First-principles data

Within DFT (PBEsol), beta-erbium dihydride (Fm$\bar{3}$m, no. 225) (+2% (110) biaxial strain) is found to have a DOS within ~0.2 eV of E$_{F}$ of 1.949 states/eV per atom, a mean carrier speed at the Fermi energy of 0.699 10⁵ m/s, a near-E$_{F}$ spin polarization of -87.99 %, a largest atomic spin magnetic moment of 2.509 μB, an energy relative to the unstrained structure of -15.82 meV atom⁻¹ and an average in-plane stress (σ$_{xx}$ + σ$_{yy}$)/2 (tensile > 0) of 2.698 GPa. As measured, unstrained ErH2 (Fm-3m) has an ordered moment of 2.75 μB (powder, for Er, 166Er Mössbauer hyperfine field).